Calculated properties

formula & space group & case & theory & remark & volume [Å^3/atom] & experimental value \\
\hline
Mg2CuAl & P6_3/mmc, #194 & - & EAM (force field) & - & 19 & - \\
AgNbN2 & R-3m, #166 & - & PBEsol & - & 13 & - \\
CaPdO3 & P6_3mc, #186 & - & HSE06 & - & 14 & - \\
PtAgRu6 & P2/m & - & r2SCAN & - & 14 & - \\
SrAg2Si2 & I4/mmm, #139 & biaxial ε_∥ = -1%, (001) plane & r2SCAN & - & 20 & unstrained SrAg2Si2 (I4/mmm): volume = 20.11 Å³/atom (diffraction) \\
K2TaBr6 & Fm-3m, #225 & biaxial ε_∥ = -0.75%, (001) plane & r2SCAN & - & 32 & - \\
CrRu2Rh6 & C2/m, #12 & - & SevenNet-0 (machine-learned potential) & - & 14 & - \\
C12H8Br2AuN4 & P-1, #2 & - & r2SCAN+D3(BJ) & - & 13 & - \\
Ca2NiPdO6 & R-3, #148 & R-3-ordered, unlike-pair fraction 100% & PET-MAD-S 1.6 (machine-learned potential) & - & 12 & - \\
TiNb & Pmm2, #25 & - & HISS & doubtful: it relaxed to a cell whose proportions differ from the given one's by over 8% & 18 & - \\
Pd2AgSn & P4/mmm & - & SCAN+rVV10 & - & 17 & - \\
Al4ZrTi2O12 & R-3 & +1.5% uniaxial strain along [11-20] & PET-OMat-S (machine-learned potential) & - & 10 & - \\